Simulation summary

According to GFN1-xTB (tight binding), PbTe (P6_3/mmc) (+1.2% biaxial strain in the (11-20) plane) has a lowest optical phonon frequency at Γ (imaginary shown as negative) of 46.15 1/cm.
According to LDA, In3P2As (Pmn21) (remark: without LO-TO splitting) has a highest phonon wavenumber at q = 0 (without LO–TO splitting) of 338 1/cm.
According to PBEsol, V2Pd (Fmmm) has a lowest optical phonon frequency at Γ (imaginary shown as negative) of 76.32 1/cm, an electron-phonon coupling parameter of 0.680 and a mean free path of electrons at 300 K of 2.960 nm.
When unstrained NbPt3 (P21/m) is measured, the volume is 15.35 Å³/atom (diffraction). At the CHGNet 0.3.0 (machine-learned potential) level, NbPt3 (Pm-3m) (-0.5% biaxial strain in the (001) plane) shows a volume per atom of 16 Å^3/atom.